At the PBEsol level, Pb$_{2}$CdSnS$_{4}$ (P4mm) shows a theoretical bandgap energy of 0.00 eV.
At the PBEsol level, Sc$_{4}$SbTe$_{4}$ (C2/m) (+1% uniaxial strain along [001]) shows a density of electronic states g(E) within roughly 0.2 eV on either side of the Fermi level of 0.304 states/eV per atom, a strain energy of 0.519 meV per atom and a uniaxial stress (tension positive) of 0.610 GPa.
According to vdW-DF, N3Cl (Cmc21) has an effective mass of electrons of 1.91 m₀.
According to rev-vdW-DF2, ordered PbS$_{0.75}$Se$_{0.25}$ (Pmm2) has a theoretical bandgap energy of 0.84 eV.
At the HSE06 level, AgCoF$_{4}$ (Cmmm) shows a theoretical bandgap energy of 1.53 eV.
According to PBEsol, Sr2AuCuP2 (P-6m2) (on the lattice of Sr2NiCuP2) has a density of electronic states g(E) within roughly 0.2 eV on either side of the Fermi level of 0.300 states/eV per atom.
According to r2SCAN+D3(BJ), BiNS$_{2}$F$_{6}$ (Cmmm) (+0.75% shear strain between [100] and [010]) has a strain energy of -0.002 meV per atom and a shearing stress of 0.013 GPa.
At the r2SCAN+D3(BJ) level, NS2 (P42nm) shows a lattice parameter a of 11.14 angstrom, a unit cell dimension c of 3.748 angstrom, a theoretical density of 2.233 g/cm³ and a mean nearest-neighbour distance of 1.675 angstrom. In the lab, it shows a = 11.25, c = 3.836 Å (single crystal, single-crystal X-ray diffraction). In the lab, NS2 (phase not stated) shows a density of 2.21 g/cm³.
At the MS-B86bl level, MgAu$_{5}$Ag$_{2}$ (I4/mmm) (+0.75% biaxial strain in the (100) plane) shows a density of electronic states g(E) within roughly 0.2 eV on either side of the Fermi level of 0.285 states/eV per atom.
According to PET-MAD-S 1.6 (machine-learned potential), Hf$_{3}$P$_{4}$ (C2/m) (remark: without LO-TO splitting) has a highest Γ-point phonon frequency of 404 cm^-1.
According to HSE06, Cu$_{9}$In$_{2}$Ge (I4/mmm) (I4/mmm order with 56% unlike pairs) (remark: doubtful: it includes the strain energy of another functional's geometry) has a formation energy from the elements of -0.01 eV per atom.
According to PBEsol, alpha-bismuth ferrite has a mean atomic volume of 12.1 Å³/atom. As measured, BiFeO3 (R3c) has a volume of 12.46 Å³/atom (298 K, diffraction).